{"formula": "rhombohedral Sr₂SbCl", "sg": "R-3m, no. 166", "xc": "r2SCAN meta-GGA", "formation energy [eV per atom]": -1.81}
{"formula": "Zn(N3)2", "sg": "P21/c", "xc": "r2SCAN+rVV10", "formation energy [eV per atom]": 0.35, "observed": "Zn(N3)2 (phase not stated): formation enthalpy = 52 kcal/mol (298.15 K)"}
{"formula": "anticotunnite Na₂S", "xc": "vdW-DF-cx", "formation energy [eV per atom]": -1.09, "observed": "Na2S (Fm-3m): formation enthalpy = -364.8 kJ/mol (298 K)"}
{"formula": "tetragonal Y₃TaPd₁₂", "sg": "P4/mmm, no. 123", "xc": "r2SCAN meta-GGA", "formation energy [eV per atom]": -0.79}
{"formula": "tetragonal YHfGa₆", "sg": "P4/mmm, no. 123", "xc": "rev-vdW-DF2", "formation energy [eV per atom]": -0.46}
{"formula": "trigonal Na₃LaO₃", "sg": "P-31m, no. 162", "xc": "HSE06 hybrid DFT", "formation energy [eV per atom]": -1.94}
{"formula": "KTl3Se2", "sg": "C2/m", "xc": "HSE06 hybrid DFT", "formation energy [eV per atom]": -0.59}
{"formula": "ThTe2Cl2", "sg": "C2/m", "xc": "HSE06 hybrid DFT", "formation energy [eV per atom]": -1.64}
{"formula": "rhombohedral BaRhCu₂", "sg": "R3m, no. 160", "xc": "r2SCAN meta-GGA", "formation energy [eV per atom]": -0.12}
{"formula": "tetragonal NdScSb", "sg": "I4/mmm, no. 139", "xc": "r2SCAN meta-GGA", "formation energy [eV per atom]": -1.02}
{"formula": "monoclinic BaMg₃Hg₂", "sg": "C2/m, no. 12", "xc": "r2SCAN meta-GGA", "formation energy [eV per atom]": -0.34}
{"formula": "tetragonal CuGa₂AsS₂", "sg": "I-4m2, no. 119", "xc": "HSE06+D3", "formation energy [eV per atom]": -0.59}
{"formula": "monoclinic SiTeS", "sg": "P2₁/c, no. 14", "xc": "HSE06+D3", "formation energy [eV per atom]": -0.37}
{"formula": "tetragonal Ca₂PbGe₂", "sg": "P4/mbm, no. 127", "xc": "r2SCAN meta-GGA", "formation energy [eV per atom]": -0.60}
{"formula": "trigonal BaMnTeO₆", "sg": "P-31c, no. 163", "xc": "r2SCAN meta-GGA", "formation energy [eV per atom]": -2.03}
{"formula": "NaVO2", "sg": "R-3m", "xc": "r2SCAN meta-GGA", "formation energy [eV per atom]": -2.40}
{"formula": "CuAl2O4", "sg": "I41/amd", "xc": "r2SCAN+U", "formation energy [eV per atom]": -2.62, "observed": "CuAl2O4 (Fd-3m): formation enthalpy = -1823 kJ/mol, or -2.6984 eV/atom (298 K)"}
{"formula": "orthorhombic RbSb", "sg": "P2₁2₁2₁, no. 19", "xc": "HSE06 hybrid DFT", "formation energy [eV per atom]": -0.49, "observed": "formation enthalpy = -100 kJ/mol (298.15 K, National Bureau of Standards selected value)"}
{"formula": "tetragonal AgInGeS₄", "sg": "I-4, no. 82", "xc": "r2SCAN+rVV10", "formation energy [eV per atom]": -0.48}
{"formula": "orthorhombic La₃AlSi₂", "sg": "Cmcm, no. 63", "xc": "r2SCAN+rVV10", "formation energy [eV per atom]": -0.72}
{"formula": "orthorhombic LaSc₄Te₆", "sg": "Cmcm, no. 63", "xc": "r2SCAN meta-GGA", "formation energy [eV per atom]": -1.47}
{"formula": "hexagonal Sc₃Ru₃BP₂", "sg": "P-62m, no. 189", "xc": "r2SCAN meta-GGA", "formation energy [eV per atom]": -1.15}
{"formula": "CaNi2Ge2", "sg": "I4/mmm", "xc": "DFT (PBEsol)", "formation energy [eV per atom]": -0.59}
{"formula": "orthorhombic La₂PtCu₃", "sg": "Imm2, no. 44", "xc": "DFT (PBEsol)", "formation energy [eV per atom]": -0.43}